First-principles data

| crystal | symmetry | case | functional | remark | magnetic moment [μB per atom] | experiment |
|---|---|---|---|---|---|---|
| Cu1 Na2 S4 Sb1 | Pmm2 | - | PBEsol | doubtful: it relaxed to a cell whose proportions differ from the given one's by over 8% | 0.08 | - |
| Ir1 O4 Sr2 | P2/m | - | SCAN+rVV10 | - | 0.14 | Ir1 O4 Sr2 (I41/acd): saturation moment per atom 0.0071 μB (polycrystal, 5 K, weak ferromagnet, moment at 70 kOe, vibrating sample magnetometer) |
| B2 Ir3 Pu1 | P6/mmm | +2.4% (0001) biaxial strain | r2SCAN | - | 0.89 | - |
| CrPd3 | I4/mmm | -2.4% biaxial strain in the (001) plane, other dimensions held | PBEsol+SOC | - | 0.61 | - |
| La1 Mo1 O4 | I4_1/a | - | HSE06 | - | 0.17 | - |
| La2 Ni1 S4 | Fmmm | - | r²SCAN+rVV10 | - | 0.00 | - |
| Re2 S4 Se2 V1 | P3m1 | - | rev-vdW-DF2 | - | 0.16 | - |
| Al1 La2 Ni1 O6 | R-3 | - | HSE06 | - | 0.10 | - |
| Au2 Cr1 | I4/mmm | -1.2% [001] uniaxial strain | PBEsol | - | 0.00 | - |
| Co7 V1 | P-6m2 | - | PBEsol+SOC | doubtful | 0.96 | - |
| Zn2V3MnO8 | R-3m | +0.75% biaxial strain in the (0001) plane | PBEsol | - | 0.70 | - |
| F6 Os1 Sr1 | R-3 | - | r²SCAN-L | - | 0.25 | - |
| Pd2 Pt6 Ru1 | Immm | - | AM05 | doubtful | 0.15 | - |
| Ba1 Fe1 O6 Se1 | P312 | - | PBEsol | - | 0.22 | - |
| Fe5 Zn1 | Cmmm | - | HISS | doubtful: it relaxed to a cell whose proportions differ from the given one's by over 8% | 2.51 | - |
| Ba2 Mn1 S6 U1 | Fm-3m | ε = +1.5% along [110], all other strain components zero | r²SCAN+SOC | - | 0.49 | - |
| CoAu3 | Pm-3m | - | MN15-L | not the ground state; doubtful: the run may have ended in a false, metastable or unconverged electronic or spin state | 0.55 | - |
| S8 V1 W1 Zr2 | Pmm2 | - | rev-vdW-DF2 | - | 0.09 | - |
| rock-salt NpS | - | - | PBEsol+SOC | - | 1.50 | - |
| Ca1 Cr2 S4 | P2/m | up-up-down spin configuration | r2SCAN | - | 0.29 | - |
| Co1 Fe2 Ni4 Pt1 | P4/mmm | - | LDA | - | 1.24 | - |
| Ge1 Mn1 Se4 | C2/m | - | MS0 | - | 0.48 | - |
| Mn5Fe2Pt3 | P4/mmm | - | HSE06 | - | 2.10 | - |
| Co2NiIr2Al5 | P-1 | C2/m order | HSEsol | - | 0.22 | - |
| hexagonal FeGe | P6/mmm | - | PBEsol | - | 0.64 | FeGe (P213): net moment 0.5 μB/atom (on a bulk sample) |
| NdOAt | P4/nmm | - | rVV10+SOC | - | 0.99 | - |
| Ir3Co4 | Immm | at 9 GPa | LDA (VWN) | - | 0.42 | - |
| Fe5Ru4Si3 | Imm2 | - | r2SCAN | - | 1.23 | - |
| Ag6 Rh1 | I4/mmm | - | r2SCAN | - | 0.11 | - |
| Fe1 O4 Sb1 | I4_1md | AFM, alternating (001) planes | LDA | - | 0.00 | - |
| Ce2 Cu1 Mn1 Si4 | Amm2 | - | PBEsol+SOC | - | 0.15 | - |
| Ni7 Pd2 Pt2 | C2/m | - | v2-sregTM | - | 0.60 | - |